Ca4MgSn3 (I4/mcm) | r²SCAN | net magnetic moment: 0.0 μB/atom
Mg5Pd2 (P63/mmc) | r2SCAN, from the optical spectrum | plasma energy of the free electrons: 4.96 eV
Ca3In2O6 (Pbam) | HSE | computed least direct gap: 3.33 eV
LiY2AlO (P4/mmm) | Boltzmann equation in r2SCAN | share of the lattice thermal conductivity that is tunnelling between modes at 300 K by the Boltzmann equation in r2SCAN: 0.98 % | mean width of the phonons, as a share of their frequency, at 300 K by the Boltzmann equation in r2SCAN: 1.90 %
cubic CdTe | r²SCAN | density: 5.64 g/cm³ | energy above competing phases: -336 meV/atom; vs measured: density = 5.9 g/cm³ (298 K)
MgZn2BeO4 (I-42m) | r²SCAN | computed band gap: 2.8 eV
GaSiTe3 (P-31m) | r2SCAN+rVV10 | net magnetic moment: 0.0 μB/atom
CaV3O6 (P2_1/c) | r2SCAN+U | volume: 11 Å³/atom
CaC2 (110) (I4/mmm) | r²SCAN | surface energy: 0.5 J/m2
Ca2La2In2N (101) (I4/mmm) | r²SCAN (remark: perhaps lowered by a distortion) | surface energy: 0.4 J/m2
CaC6 (P63/mmc) | r²SCAN | density: 2.58 g/cm³ | energy above competing phases: 36 meV/atom | cohesive energy: 6.89 eV/atom | states at Fermi level: 0.21 per eV per atom
ScVNi2Sn2 (R3m) | r²SCAN | shear modulus: 67 GPa | Young's modulus: 170 GPa
CdMnGa4S8 (P-4) | Boltzmann equation in r2SCAN+rVV10 | share of the lattice thermal conductivity that is tunnelling between modes at 300 K by the Boltzmann equation in r2SCAN: 1.00 % | mean width of the phonons, as a share of their frequency, at 300 K by the Boltzmann equation in r2SCAN: 1.00 %
SnVO4 (I41md) | r2SCAN+U | lowest optical vibration: 93 cm⁻¹
gamma-Sr2GeSe4, temperature: 300 | GGA-PBEsol | lattice thermal conductivity in its best direction at 300 K by the Boltzmann equation in PBEsol: 0.59 W/(m K) | mean lattice thermal conductivity with one isotope of each element at 300 K by the Boltzmann equation in PBEsol: 0.54 W/(m K) | share of the heat-carrying phonons' scattering that is by four-phonon collisions at 300 K by the Boltzmann equation in PBEsol: 17.3 % | free path beyond which half of the heat is carried at 300 K by the Boltzmann equation in PBEsol: 4.8 nm | lattice thermal conductivity along a at 300 K by the Boltzmann equation in PBEsol: 0.51 W/(m K) | lattice thermal conductivity along b at 300 K by the Boltzmann equation in PBEsol: 0.49 W/(m K)
Y3GeO7 (011) (C222_1) | r²SCAN | ionization energy: 6.1 eV
LiCdBO3 (P-1) | r²SCAN | volume: 11 Å³/atom; vs measured: volume = 10.99 Å³/atom (diffraction)
BaSrSmSbO6 (F-43m) | r²SCAN | volume: 15 Å³/atom
ZnGa4As4S (R3m) | HSE06 with spin-orbit coupling where it matters, at 300 K | density-of-states mass of the holes in HSE06: 0.46 mₑ
clinopyroxene CaMnGe2O6 | r2SCAN+U | lowest optical vibration at Γ: 83 cm⁻¹
cubic Ti2C | isotropic Eliashberg theory in r2SCAN | superconducting temperature by isotropic Eliashberg theory in r2SCAN: 0.0 K
BaAg2SiTe4 (I222) | Boltzmann equation in r2SCAN+rVV10 | mean width of the phonons, as a share of their frequency, at 300 K by the Boltzmann equation in r2SCAN: 34.93 %
orthorhombic LaInO3 (Pnma) | HSE | complexity factor of the electrons in HSE06: 1 | electron mass in HSE06, in the lightest direction: 0.39 mₑ | electron mass in HSE06, in the heaviest direction: 0.47 mₑ | least vertical distance from the electrons' band to the next, near its edge, in HSE06: 2.13 eV | assured complexity factor of the electrons in HSE06: 1 | assured density-of-states mass of the electrons in HSE06: 0.44 mₑ
VNiP (Pnma) | r²SCAN | density: 6.67 g/cm³ | energy above competing phases: -38 meV/atom | cohesive energy: 5.07 eV/atom | states at Fermi level: 0.50 per eV per atom
Ga2Sn2Se5 (Pna2_1) | r²SCAN | shear modulus: 14 GPa | Young's modulus: 36 GPa
Lu2TeO6 (P4_2/mnm) | Boltzmann equation in r2SCAN | share of the lattice thermal conductivity that is tunnelling between modes at 300 K by the Boltzmann equation in r2SCAN: 2.23 % | mean width of the phonons, as a share of their frequency, in r2SCAN at 300 K: 1.3 % | mean lattice thermal conductivity at 300 K by the Boltzmann equation in r2SCAN: 14.07 W/(m K)
BeGeN2 (I-42d) | r²SCAN | formation energy: -0.8 eV/atom
NaSrZrSbO6 (F-43m) | r2SCAN+rVV10 | volume: 13 Å³/atom
Li2HfO3 (C2/c) | r²SCAN | volume: 10 Å³/atom
NaAlP2S6 (Fdd2) | DD-RSH-CAM | computed excess of the least direct gap over the band gap by DD-RSH-CAM: 0.06 eV
SnS2 (R-3m) | HSE | computed band gap: 2.3 eV; vs measured: SnS2 (P-3m1): optical gap = 2.29 eV (300 K, piezoreflectance)
telluronevskite (Bi3TeSe2) (P-3m1) | HSE | volume: 33 Å³/atom